Cs2O2 (Immm): calculated and measured properties

Highest zone-center phonon (calculated without LO-TO splitting)
- calculated, PBE: 787.9 cm⁻¹
- calculated, r²SCAN: 822 cm⁻¹
- calculated, HSE06: 874 cm⁻¹
- calculated, LDA: 844.7 cm⁻¹
- calculated, r2SCAN+rVV10: 828 cm⁻¹
- calculated, PBEsol: 837.3 cm⁻¹
- calculated, SevenNet-l3i5 (machine-learned potential): 792.5 cm⁻¹
- calculated, PET-MAD-S 1.6 (machine-learned potential): 830.8 cm⁻¹
- expt.: 742.5 cm⁻¹ (powder, Raman)
- expt.: 742 cm⁻¹ (by Raman scattering)

Volume
- calculated, PBE: 27.63 Å³/atom
- calculated, PET-MAD-S 1.6 (machine-learned potential): 26.25 Å³/atom
- calculated, PET-OMAD-S (machine-learned potential): 25.11 Å³/atom
- calculated, SevenNet-l3i5 (machine-learned potential): 27.74 Å³/atom
- calculated, HSE06: 26.75 Å³/atom
- calculated, MACE-MPA-0 (machine-learned potential): 28.4 Å³/atom
- calculated, r²SCAN: 26.3 Å³/atom
- calculated, PBEsol: 25.39 Å³/atom
- calculated, MACE-MPA-0+D3(BJ) (machine-learned potential): 27.3 Å³/atom
- calculated, rSCAN: 26.25 Å³/atom
- calculated, CHGNet 0.3.0 (machine-learned potential): 27.28 Å³/atom
- calculated, BLYP: 29.07 Å³/atom
- calculated, vdW-DF-C09: 24.1 Å³/atom
- calculated, LDA: 23.87 Å³/atom
- expt.: 26.11 Å³/atom (diffraction)

Formation energy
- calculated, MACE-MPA-0+D3(BJ) (machine-learned potential): -1.245 eV/atom
- calculated, PBEsol: -1.129 eV/atom
- calculated, HSE06: -0.967 eV/atom
- calculated, r²SCAN: -1.144 eV/atom
- calculated, r2SCAN+rVV10: -1.225 eV/atom
- expt.: -120.5 kcal/mol, or -1.306 eV/atom (formation enthalpy)
- expt.: -497.87 kJ/mol, or -1.29 eV/atom (formation enthalpy, 298.15 K)

Density
- calculated, r²SCAN: 4.7 g/cm³
- calculated, r2SCAN+rVV10: 4.86 g/cm³
- calculated, PBE: 4.474 g/cm³
- calculated, HSE06: 4.62 g/cm³
- calculated, PBEsol: 4.87 g/cm³
- expt.: 4.74 g/cm³ (powder, X-ray density)
- expt.: 4.7 g/cm³ (orthorhombic)